formula & symmetry & case & expt. & theory & remark & result \\
\hline
ordered W$_{0.5}$Mo$_{0.5}$N & P3m1 & (0001) in-plane biaxial strain of -4.5% & - & PBE & - & out-of-plane strain ε$_⊥$ for the (0001) orientation 2.618 % \\
bunsenite (nickelous oxide) & - & (001) in-plane biaxial strain of -1.2% & - & WC & not the ground state & spin polarization around the Fermi energy 0.31 % \\
molybdenum monocarbide (MoC) & F$\bar{4}$3m & - & - & SevenNet-l3i5 (machine-learned potential) & - & cell volume per atom 13 Å^3/atom \\
trigonal Te & P3221 & -1.5% biaxial strain in the (0001) plane & - & PBE+D3(BJ) & - & lowest zone-center optical phonon frequency (negative if imaginary) 79.43 cm⁻¹ \\
Cu$_2$TlSe$_2$O$_{10}$ & C2/m & (001) in-plane biaxial strain of +1.5% & - & PBEsol & - & cell volume per atom 15 Å^3/atom \\
MnTi$_2$O$_4$ & Fd$\bar{3}$m & - & - & BLYP & - & electronic DOS in a window of about ±0.4 eV centered on the Fermi energy 0.555 states/eV per atom; spin polarization around the Fermi energy -38.98 %; maximum local spin moment 4.050 Bohr magnetons \\
InScZnO$_4$ & R3m & - & - & PBEsol & - & cell volume per atom 13 Å^3/atom \\
MnFe$_6$Pt & Cmmm & - & - & PET-OMat-S (machine-learned potential) & - & cell volume per atom 12 Å^3/atom \\
ordered Sb$_2$Se$_{1.5}$Te$_{1.5}$ & P$\bar{1}$ & (001) in-plane biaxial strain of -1% & unstrained Sb2Se1.5Te1.5 (alloy): optical gap 0.09 eV (optical properties) & PBE+D3(BJ) & doubtful: it relaxed to a cell whose proportions differ from the given one's by over 8% & theoretical band gap E$_g$ 0.0 eV \\
ordered Hf$_{0.5}$Zr$_{0.5}$O$_2$ & Cmmm & under 8 GPa pressure & - & LDA & - & theoretical band gap E$_g$ 3.8 eV \\
PbSnP$_2$ & R3m & - & - & PBE+D3(BJ) & - & density 5.279 g/cm³; mean nearest-neighbour (NN) spacing 2.561 Å; lattice constant a 4.019 Å; cell parameter along the c axis 26.16 Å; mean first-shell distance ⟨R⟩ for the P site 2.614 Å \\
Cd2Sb2O7 & Fd-3m & - & - & MACE-MPA-0 (machine-learned potential) & - & longitudinal acoustic velocity (polycrystalline average) 6.099 km/s; v$_t$ (polycrystal) 3.431 km/s; Θ$_D$ (elastic) 485.0 K \\
ScFe2 & Fd-3m & - & - & PBE & - & electronic DOS in a window of about ±0.2 eV centered on the Fermi energy 0.759 states/eV per atom; spin polarization around the Fermi energy 22.91 %; maximum local spin moment 1.699 Bohr magnetons \\
CSi7 & P-43m & - & - & LDA & - & electronic DOS in a window of about ±0.2 eV centered on the Fermi energy 0.043 states/eV per atom; VRH shear modulus G 77.92 GPa; Young's modulus E in the Hill approximation 190.5 GPa; elastic stiffness constant C$_{11}$ 193.4 GPa; elastic stiffness constant C$_{12}$ 74.87 GPa; elastic stiffness constant C$_{44}$ 93.55 GPa \\
MnLi & Pm-3m & on the lattice of MnV & - & PBEsol & - & total magnetic moment per atom 1.6 Bohr magnetons per atom \\
Co$_3$Ir$_2$Si$_{10}$ & R$\bar{3}$m & (010) in-plane biaxial strain of -0.8% & - & PBEsol & - & cell volume per atom 13 Å^3/atom \\
MoVS$_4$ & P$\bar{6}$m2 & [1$\bar{1}$00] axis strained uniaxially by -2% & - & rev-vdW-DF2 & - & lattice constant a 3.121 Å; cell parameter along the c axis 12.11 Å; density 4.418 g/cm³; mean nearest-neighbour (NN) spacing 2.363 Å; smallest first-neighbour distance of vanadium 2.335 Å; maximum distance from V to its first-shell neighbors 2.351 Å \\
cubic barium difluoride & - & - & Poisson's ratio 0.31 (cubic, polycrystal, 293 K), longitudinal speed of sound 4.35 km/s (fluorite, polycrystal), transverse speed of sound 2.284 km/s (fluorite, 298 K, Hill average, pulse superposition), Debye temperature 294 K (CaF2 type, 298 K, diffraction, X-ray Debye-Waller factors) & PBE & - & Poisson's ratio (Voigt–Reuss–Hill average) 0.307; longitudinal acoustic velocity (polycrystalline average) 4.256 km/s; v$_t$ (polycrystal) 2.244 km/s; Θ$_D$ (elastic) 272.7 K \\
Ga$_6$P$_2$AsSb$_3$ & Pm & under biaxial strain of -2.4% in the (001) plane, other dimensions fixed & - & PBEsol & - & strain-induced change in total energy 14.86 meV per atom; mean biaxial stress (tension positive) -4.127 GPa \\
HfW$_2$Mo$_3$C$_6$ & P3m1 & - & - & PBEsol & - & electronic DOS in a window of about ±0.4 eV centered on the Fermi energy 0.335 states/eV per atom \\
SiSSe & P3m1 & with the lattice vectors of GeSSe & - & LDA & - & hole effective mass m$_h$* harmonically averaged over directions 0.460 mₑ \\
SrAl$_2$B$_2$Se$_7$ & R32 & - & - & MACE-MPA-0 (machine-learned potential) & - & formation enthalpy -0.6 eV atom⁻¹ \\
ordered PbS$_{0.75}$Se$_{0.25}$ & Pmmm & under biaxial strain of -3.6% in the (001) plane, other dimensions fixed & - & PET-OMat-S (machine-learned potential) & - & strain-induced change in total energy 28.09 meV per atom; mean biaxial stress (tension positive) -4.927 GPa \\
LaBN$_2$ & P$\bar{1}$ & (010) in-plane biaxial strain of +3% & unstrained LaBN2 (P-1): volume 12.64 Å³/atom (diffraction) & MACE-MPA-0 (machine-learned potential) & - & cell volume per atom 13 Å^3/atom \\
ordered Mg$_{0.25}$Zn$_{0.75}$S & Pmm2 & - & - & PBE & - & conduction-band effective mass 0.19 mₑ \\
PtPdCo$_2$ & C2/m & - & - & MACE-MPA-0 (machine-learned potential) & - & lowest zone-center optical phonon frequency (negative if imaginary) 97.55 cm⁻¹ \\
ScIn$_2$Al$_3$N$_6$ & P3m1 & - & - & r2SCAN & - & formation enthalpy -1.1 eV atom⁻¹ \\
MgZnSi$_2$N$_4$ & P2$_1$ & - & - & GLLB-SC & doubtful & hole effective mass m$_h$* harmonically averaged over directions 1.506 mₑ \\
MoCo$_2$ & Fd$\bar{3}$m & [001] axis strained uniaxially by -0.75% & - & BLYP & - & electronic DOS in a window of about ±0.2 eV centered on the Fermi energy 1.671 states/eV per atom; spin polarization around the Fermi energy -18.13 %; maximum local spin moment 0.545 Bohr magnetons \\
lanthanum lutetium oxide (LaLuO$_3$) & P2$_1$/m & - & LaLuO3 (perovskite, Pnma): optical gap 5.6 eV & HSE06@PBE & - & theoretical minimum direct energy gap 6.024 eV \\
TiCrCSi & R3m & under 6 GPa pressure & - & PBE & - & lattice constant a 2.925 Å; cell parameter along the c axis 18.71 Å; density 5.030 g/cm³; mean nearest-neighbour (NN) spacing 2.134 Å \\
ordered AlSe$_{0.5}$S$_{0.5}$ & P$\bar{6}$m2 & - & - & SevenNet-0+D3(BJ) (machine-learned potential) & - & VRH shear modulus G 13.24 GPa; Young's modulus E in the Hill approximation 32.66 GPa; elastic stiffness constant C$_{11}$ 67.42 GPa; elastic stiffness constant C$_{12}$ 22.34 GPa; elastic stiffness constant C$_{13}$ -1.57 GPa; elastic stiffness constant C$_{33}$ 32.38 GPa \\